r²SCAN+rVV10 gives rhombohedral GdCo(NH2)6 (R-3) a volume of 7.5 Å³/atom.

r²SCAN+rVV10 gives trigonal K3Au3Bi2 (P-3m1) an energy of formation of -0.35 eV/atom.

r²SCAN+rVV10 predicts that monoclinic TiP2O6 (P21/c) has an energy of formation of -2.61 eV/atom.

r²SCAN+rVV10 predicts that rhombohedral CdGa4Sb4Se (R3m) has a density of 5.59 g/cm³, an energy above competing phases of 7 meV/atom and a cohesive energy of 3.04 eV/atom.

r2SCAN gives tetragonal CeRuP (I41md) a volume of 19.0 Å³/atom.

r2SCAN gives tetragonal Li2CuRe3O12 (I422) a calculated band gap of 1.90 eV.

PBE predicts that cubic Ta2ReRu (Fm-3m) has a net moment of 0.00 μB/atom.

r²SCAN+rVV10 predicts that ZnTe (P-3m1) has an energy of formation of -0.43 eV/atom. Measurements on ZnTe (zincblende (B3), F-43m) find a formation enthalpy of -120 kJ/mol, or -0.624 eV/atom (298 K).

PBE gives CsFeSeO4 (C2) a volume of 21.5 Å³/atom.

r²SCAN+rVV10 gives HfBr4 (P2/c) a net moment of 0.00 μB/atom.

PBE gives orthorhombic IrGe (Pnma) a density of 13.72 g/cm³, an energy above competing phases of -3 meV/atom, a cohesive energy of 5.83 eV/atom and a states at Fermi level of 0.59 per eV per atom.

r²SCAN+rVV10 predicts that orthorhombic TaOF3 (Cmcm) has a density of 6.60 g/cm³, an energy above competing phases of -46 meV/atom and a cohesive energy of 6.21 eV/atom.

r2SCAN gives tetragonal ScMgH5 (P4/mmm) a density of 2.35 g/cm³, an energy above competing phases of 81 meV/atom, a cohesive energy of 2.86 eV/atom and a states at Fermi level of 0.02 per eV per atom.

r²SCAN+rVV10 predicts that 2H-MoS2 (P63/mmc) has an energy of formation of -0.99 eV/atom. When MoS2 (P63/mmc) is measured, the formation enthalpy is -276.1 kJ/mol (molybdenite, C7, 298.15 K).

r²SCAN+rVV10 gives monoclinic TlHg3O2F3 (C2) a net moment of 0.00 μB/atom.

r²SCAN+U gives monoclinic Na4MnFeO6 (C2) a volume of 10.5 Å³/atom.

r2SCAN gives orthorhombic CdCr2Se3S (Imm2) a calculated least direct gap of 1.10 eV.

HSE06 gives trigonal Bi2O3 (P-3m1) a bulk modulus in HSE06 of 129 GPa, a shear modulus in HSE06 of 26 GPa and a Young's modulus in HSE06 of 73 GPa. Experiment gives Bi2O3 (alpha, monoclinic, P21/c) a bulk modulus of 85.4 GPa (powder, 300 K, high-pressure synchrotron XRD). Experiment gives Bi2O3 (β (tetragonal)) a Young's modulus of 90 GPa (490 nm film on fused quartz, (021) oriented, nanoindentation).

r2SCAN predicts that monoclinic Co4NiPt (P21/m) has a density of 11.72 g/cm³, an energy above competing phases of 20 meV/atom and a states at Fermi level of 0.56 per eV per atom.

r2SCAN predicts that cubic LiScCo4 (F-43m) has a volume of 13.0 Å³/atom.

HSEsol gives orthorhombic AgInBr2 (Cmcm) a calculated least direct gap of 2.48 eV, a density of 5.17 g/cm³ and an energy above competing phases of 136 meV/atom.

PBE predicts that cubic Cs7Ag3Sn4 (P-43m) has a density of 3.51 g/cm³, an energy above competing phases of 135 meV/atom and a cohesive energy of 1.86 eV/atom.

PBE predicts that tetragonal K4ZrTe4 (P-421c) has an energy of formation of -1.03 eV/atom.

r2SCAN predicts that tetragonal BaMnNH (P4/nmm) has a net moment of 0.00 μB/atom.

r2SCAN gives TaTc2Si (Fm-3m) a net moment of 0.00 μB/atom.

HSE06 predicts that monoclinic Li5AlS4 (Pm) has an energy of formation of -1.40 eV/atom.

HSEsol gives tetragonal NaZnSb (P4/nmm) a density of 4.88 g/cm³ and an energy above competing phases of 7 meV/atom.

optB86b-vdW predicts that trigonal GeAs4Te7 (P-3m1) has a density of 6.33 g/cm³ and an energy above competing phases of 1 meV/atom.

r2SCAN gives cubic HfZrZn2 (Fm-3m) a density of 9.24 g/cm³, an energy above competing phases of 18 meV/atom, a cohesive energy of 4.03 eV/atom and a states at Fermi level of 0.18 per eV per atom.

r²SCAN+U gives rhombohedral NiRuCl6 (R-3) a volume of 20.7 Å³/atom.

r²SCAN+U+rVV10 predicts that hexagonal FrCrF4 (P-62m) has an energy of formation of -3.10 eV/atom.

r²SCAN+U gives tetragonal Cr2SiO4 (I-42m) a calculated band gap of 2.39 eV.